PI4Br (R3m) | r2SCAN+D4 | energy of formation: -0.14 eV/atom
Co5O8 (Cmc21) | r2SCAN+U | energy of formation: -1.08 eV/atom
PdTc2Na3As3 (P21/m) | r2SCAN meta-GGA | energy of formation: -0.44 eV/atom
Bi3Ba4 (I-43d) | r2SCAN meta-GGA | energy of formation: -1.16 eV/atom
Ni2BaGeP (P4/nmm) | r2SCAN meta-GGA | energy of formation: -0.67 eV/atom
cubic CdF2 | r2SCAN0 | energy of formation: -2.58 eV/atom; vs observed: formation enthalpy -700 kJ/mol (298 K, thermochemical tables)
AlCaCsF6 (F-43m) | HSE06 hybrid DFT | energy of formation: -3.63 eV/atom
TbS2 (P21/c) | r2SCAN meta-GGA | energy of formation: -2.02 eV/atom
ZnTl2Te4 (I-42d) | r2SCAN+rVV10 | energy of formation: -0.26 eV/atom
FeV2B4 (Immm), no spin | DFT (PBE) | energy of formation: -0.50 eV/atom
BeScGaS4 (Pnma) | r2SCANh | energy of formation: -1.44 eV/atom
Co (Fm-3m), no spin | r2SCAN meta-GGA | energy of formation: 0.50 eV/atom; vs observed: Co (β, fcc, Fm-3m): formation enthalpy 0.11 kcal/mol (298 K, relative to α hexagonal Co)
CrMg6LiO8 (P4/mmm) | r2SCAN+U | energy of formation: -2.85 eV/atom
Ir3Mn3Ge2B (P-6) | r2SCAN meta-GGA | energy of formation: -0.39 eV/atom
Ca2N3 (R-3m) | DFT (PBE) | energy of formation: -0.57 eV/atom
FeNiSe2 (P4/nmm) | r2SCAN meta-GGA | energy of formation: -0.32 eV/atom